First-principles data

Task: estimate the DFT (PBEsol) result for the (001) β-NOTa surface [P2_1/c, No. 14] (thickness t = 10.2 Å).
Answer: E_vac − E_VBM 6.96 eV

Task: estimate the DFT (PBE) result for the (100) ordered Mg0.5Zn0.5O surface [Pmn2_1, No. 31] (thickness t = 8.3 Å).
Answer: E_vac − E_VBM 5.74 eV

Task: estimate the MS2 result for a free-standing 2D crystal of Bi2SbScSe2Te4 [Pm, No. 6] (thickness 1 layer) (remark: doubtful).
Answer: E_vac − E_VBM 5.42 eV

Task: estimate the HSE06@PBE result for the (11-20) Bi2CaMg2 surface [P-3m1, No. 164] (thickness t = 7.1 Å).
Answer: E_vac − E_VBM 4.43 eV

Task: estimate the HSE06@PBE result for the (11-20) AlInO3 surface [R3m, No. 160] (thickness t = 11.4 Å).
Answer: E_vac − E_VBM 7.66 eV

Q: What does DFT-LDA give for the (110) surface plane of sphalerite (SZn) (thickness t = 17.0 Å)?
A: The E_vac − E_VBM is 6.05 eV.
When the (110) surface of SZn (F-43m) is measured, the ionisation energy is 7.5 eV ((110) face, photoemission).

Task: estimate the DFT (PBE) result for the (110) surface of Sc4AlN5 [I4/mmm] (8.8 Å film).
Answer: E_vac − E_VBM 3.36 eV

Q: What does HSE06 hybrid DFT give for a free-standing 2D crystal of InS2Se2Ta [Pm, No. 6] (2 ML) (remark: doubtful)?
A: The E_vac − E_VBM is 6.02 eV.

Task: estimate the SCAN result for the (11-20) InO3Sc surface [R3c, No. 161] (thickness t = 5.4 Å).
Answer: E_vac − E_VBM 6.17 eV

Q: What does DFT (PBEsol) give for the (11-20) surface of wurtzite AlN [P63mc] (7.8 Å film)?
A: The E_vac − E_VBM is 5.72 eV.
In the lab, AlN (P63mc) shows an ionisation energy of 9.5 eV (air-exposed epitaxial film, unchanged after sputter and anneal, synchrotron ARUPS).

Q: What does LAK give for a sheet of alpha-GeSe [Pnma] (1 layer)?
A: The E_vac − E_VBM is 4.45 eV.
When GeSe (orthorhombic layered, Pnma) is measured, the ionisation energy is 5.48 eV (XPS).

Task: estimate the PBE+D3(BJ) result for a free-standing 2D crystal of BrIn2P [Pmn2_1, No. 31] (2 ML) (remark: doubtful: the k-points may have missed a band edge, or a crossing of bands).
Answer: E_vac − E_VBM 5.69 eV

Task: estimate the vdW-DF-C09 result for the (100) Pb3Se2SnTe2 surface [C2/m, No. 12] (thickness t = 14.4 Å).
Answer: E_vac − E_VBM 3.93 eV

Task: estimate the PBE0 result for the (010) ordered In0.6Ga0.4P0.6As0.4 surface [Imm2, No. 44] (thickness t = 6.1 Å).
Answer: E_vac − E_VBM 5.62 eV

Task: estimate the DFT (PBEsol) result for the (11-20) surface of wurtzite GaP [P63mc] (9.6 Å film).
Answer: E_vac − E_VBM 5.46 eV
Measurements on GaP (F-43m) find an ionisation energy of 6.01 eV.

Q: What does HSE06 hybrid DFT give for a free-standing 2D crystal of ordered HfPtSe0.5S3.5 (remark: doubtful)?
A: The E_vac − E_VBM is 6.57 eV.

Task: estimate the HSE06@PBE result for the (100) surface of GeSiO4 [Pmn21] (5.6 Å film).
Answer: E_vac − E_VBM 9.45 eV

Q: What does DFT-LDA give for the (010) O5TaV surface [P2_1/m, No. 11] (thickness t = 7.4 Å)?
A: The E_vac − E_VBM is 6.93 eV.

Task: estimate the HSE06 hybrid DFT result for a free-standing 2D crystal of GaSe.
Answer: E_vac − E_VBM 6.30 eV

Q: What does DFT (PBEsol) give for the (11-20) surface of Ga2AlPSb2 [P3m1] (8.4 Å film)?
A: The E_vac − E_VBM is 4.87 eV.

Q: What does DFT-LDA give for the (110) SSeSn surface [Imma, No. 74] (thickness t = 8.1 Å)?
A: The E_vac − E_VBM is 5.98 eV.

Q: What does r2SCAN meta-GGA give for a sheet of α-As2Te3 [C2/m] (2 layers)?
A: The E_vac − E_VBM is 4.83 eV.

Task: estimate the DFT (PBEsol) result for a sheet of Bi2Sb2Te5Se (remark: doubtful).
Answer: E_vac − E_VBM 5.14 eV

Task: estimate the HSE03 result for the (100) rutile GeO2 surface [P4_2/mnm, No. 136] (thickness t = 6.6 Å).
Answer: E_vac − E_VBM 9.53 eV